When C<sub>3</sub>H<sub>20</sub>N<sub>4</sub>O<sub>10</sub> (Fmm2, orthorhombic) (under 3 GPa) is calculated with HSE06+D3(BJ), the computed smallest direct gap is 7.058 eV.
We ran HSEsol on Mg<sub>3</sub>Al<sub>2</sub>O<sub>6</sub> (R3m, rhombohedral) and found that its volume is 10 Å³ per atom.
When Hf7AlC2N2 (Pmm2) (-1.5% biaxial strain in the (001) plane) is calculated with DFT-LDA, the computed band gap is 0.0 eV.
We ran GGA-PBEsol on Ru<sub>2</sub>TaVO<sub>8</sub> (Imm2, orthorhombic) (under biaxial strain of +2.4% in the (010) plane, other dimensions fixed) and found that its computed band gap is 0.0 eV.
We ran PET-MAD-S 1.6 (machine-learned potential) on Y<sub>2</sub>ScAlN<sub>4</sub> (I-4m2, tetragonal) and found that its formation energy is -1.7 eV per atom.
When Nb<sub>5</sub>WC<sub>3</sub>N<sub>3</sub> (P3m1, trigonal) is calculated with GGA-PBEsol, the density of states within about 0.4 eV of the Fermi level is 0.380 states/eV per atom.
When SrPbGe<sub>2</sub>O<sub>6</sub> (Fm-3m, cubic) ([111] axis strained by +1.5%, remaining dimensions unchanged) is calculated with HSE, the computed band gap is 1.1 eV.
When MgZnTe2 (Pm) is calculated with HSE, the computed smallest direct gap is 2.510 eV.
When GdSc<sub>2</sub>ZnN (P4/mmm, tetragonal) is calculated with LDA (VWN), the density of states within about 0.2 eV of the Fermi level is 0.823 states/eV per atom, the spin polarisation near the Fermi level is -21.81 % and the largest spin moment on one atom is 6.994 μB.
We ran GGA-PBEsol on BiSbSe3 (Cc) and found that its volume is 27 Å³ per atom.
When Mo<sub>5</sub>CrN<sub>6</sub> (C2/m, monoclinic) is calculated with r²SCAN, the mean distance from the Mo site to its 6 nearest neighbours is 2.188 Å.
In experiments on unstrained CdTe (F-43m), the volume is 34.01 Å³/atom (diffraction). When wurtzite CdTe (P63mc) (-0.8% biaxial strain in the (10-10) plane) is calculated with bond-order (force field), the volume is 34 Å³ per atom.
When Nb<sub>4</sub>Ni (Fmmm, orthorhombic) is calculated with r²SCAN, the volume is 16 Å³ per atom.
When ScMnPt<sub>2</sub> (P4/mmm, tetragonal) ((001) biaxial strain, ε = -1.2%) is calculated with SevenNet-0 (machine-learned potential), the volume is 16 Å³ per atom.
When Heusler InMnAu<sub>2</sub> is calculated with r²SCAN, the net magnetic moment is 1.1 μB per atom.
When PdAgCuS<sub>4</sub> (Imma, orthorhombic) is calculated with MACE-MPA-0 (machine-learned potential) (remark: without LO-TO splitting), the highest zone-center phonon frequency is 326 cm⁻¹.